formula  symmetry  theory  volume [Å³ per atom]  experimental value
Cs$_{2}$AsF$_{5}$  I4mm, tetragonal  DFT (r2SCAN)  22.7  -
RbGeBr3  R3c  r²SCAN+rVV10  33.5  RbGeBr3 (Pna21): volume = 34.80 Å³/atom (diffraction)
LiLuO$_{2}$ (lithium lutetium oxide)  Pnma, orthorhombic  DFT (r2SCAN)  11.7  -
intermetallic Zr$_{6}$MoBi$_{2}$  P$\bar{6}$2m, hexagonal  DFT (r2SCAN)  22.9  -
K$_{3}$Pb$_{3}$Sn$_{2}$SiH$_{3}$  P31m, trigonal  r²SCAN+rVV10  27.3  -
LiBeSb  F-43m  hybrid DFT (HSE06)  16.7  LiBeSb (P63mc): volume = 16.78 Å³/atom (diffraction)
C14 ScRu$_{2}$  -  r²SCAN+rVV10  16.0  -
BaYNi$_{4}$P$_{4}$ (barium yttrium nickel phosphide)  P4/mmm, tetragonal  DFT (r2SCAN)  16.1  -
NIBr  C2/m, monoclinic  r²SCAN+rVV10  33.0  -
Ag3NbS4  P-43m  DFT (r2SCAN)  27.7  -
Zr$_{2}$TiTaP$_{2}$ (zirconium titanium tantalum phosphide)  P$\bar{4}$m2, tetragonal  DFT (r2SCAN)  16.8  -
TlSbO$_{3}$  P$\bar{3}$1c, trigonal  optB86b-vdW  17.9  TlSbO3 (P6322): volume = 17.40 Å³/atom (diffraction)
Na$_{2}$AgSb (sodium silver antimonide)  Cmcm, orthorhombic  DFT (r2SCAN)  26.3  volume = 26.50 Å³/atom (diffraction)
HgGaF$_{4}$ (mercury gallium fluoride)  P2/m, monoclinic  DFT (r2SCAN)  16.2  -
tantala  I4$_{1}$/amd, tetragonal  DFT-PBEsol  13.8  Ta2O5 (Pmmm): volume = 12.73 Å³/atom (diffraction)
SrOsPH  P4/nmm, tetragonal  r²SCAN+rVV10  17.1  -
Ir$_{6}$Sn$_{5}$B$_{2}$ (iridium tin boride)  P$\bar{6}$2m, hexagonal  r²SCAN+rVV10  16.4  volume = 16.18 Å³/atom (diffraction)
Zn2SeS  P-4m2  DFT (r2SCAN)  21.1  -
CsGaSiTe4  I-4  DFT (r2SCAN)  40.0  -
lithium telluride  P$\bar{4}$3m, cubic  hybrid DFT (HSE06)  21.6  Li2Te (Fm-3m): volume = 22.93 Å³/atom (diffraction)
BiBrF$_{2}$  Pmmn, orthorhombic  r²SCAN+rVV10  20.5  -
BaCdO$_{2}$ (barium cadmium oxide)  Cmc2$_{1}$, orthorhombic  DFT (r2SCAN)  17.6  BaCdO2 (Pnma): volume = 16.86 Å³/atom (diffraction)
CaPd2Si2  I4/mmm  DFT (r2SCAN)  17.4  -
Rb$_{2}$W$_{4}$O$_{13}$ (rubidium tungsten oxide)  P6, hexagonal  DFT (r2SCAN)  14.8  -